compound; space group; system; method; remark; result; observed
AlSb; P42/mnm, #136; (110) surface plane, 13.3 Å film; r2SCAN+D3(BJ); -; ionization potential 5.16 eV; AlSb (F-43m): ionisation energy 5.22 eV ((110) face)
Pb4GeTe5; I4, #79; (110) surface plane, 14.2 Å film; r2SCAN+rVV10; -; electron affinity 3.33 eV; -
Bi4Sb2Se4S2Te3; P-1; -; r2SCAN+D3(BJ); -; energy of formation -0.30 eV per atom; -
ordered Ta0.5Nb0.5As0.75P1.25; P1, #1; -; PET-OMat-S (machine-learned potential); -; "transverse speed of sound in a polycrystal 3.337 km/s; elastic Debye temperature 427.5 K"; -
InP; P42/mnm, #136; (100) surface plane, 17.9 Å film; DFT (PBEsol); -; electron affinity 4.29 eV; InP (F-43m): electron affinity 4.3 eV ((100) face, cleaned and annealed surface, UV photoemission)
VCo3; R-3m, #166; (0001) surface plane, 13.9 Å film; MEAM (force field); -; surface energy 2.13 J/m²; -
La6GeTe5; C2/m, #12; selenium substituting for tellurium (site 3 of 3), 1 in 15; hybrid DFT (HSE06); -; substitution energy -0.54 eV; -
Ru2Ni2Cu3; R3m, #160; (11-20) surface plane, 3.9 Å film; DFT (PBEsol); -; work function 4.55 eV; -
CoPdSi; P4/nmm, #129; (100) surface plane, 7.0 Å film; DFT (r2SCAN); -; theoretical band gap 0.00 eV; -
TaWMo4P6; P1, #1; neutral molybdenum vacancy (site 2 of 4), 36-atom cell; HSEsol; -; density of states within about 0.4 eV of the Fermi level 0.310 states/eV per atom; -
TaReSi; P31m, #157; niobium substituting for tantalum, 1 in 9; TM; -; density of states within about 0.4 eV of the Fermi level 0.548 states/eV per atom; -
V2W3CN4; P3m1, #156; neutral vanadium-on-tungsten antisite (site 3 of 3), 40-atom cell; r2SCAN+SOC; doubtful: the average over energy may be far from the value at the Fermi level itself, and can even change the other way; density of states within about 0.4 eV of the Fermi level 0.363 states/eV per atom; -
TaSn4Se10; P-3m1, #164; -; optB88-vdW; -; density of states within about 0.4 eV of the Fermi level 0.203 states/eV per atom; -
RuCo2Cu; I-4m2, #119; -; hybrid DFT (HSE06); doubtful: it includes the strain energy of another functional's geometry; energy of formation -0.03 eV per atom; -
WMo2Se4Te2; Cm; -; TASK; doubtful; mean electron mass 0.77 electron masses; -
Ba3Sr3Ca; P63/m, #176; (0001) surface plane, 10.3 Å film; PET-OMat-S (machine-learned potential); -; surface energy 0.23 J/m²; -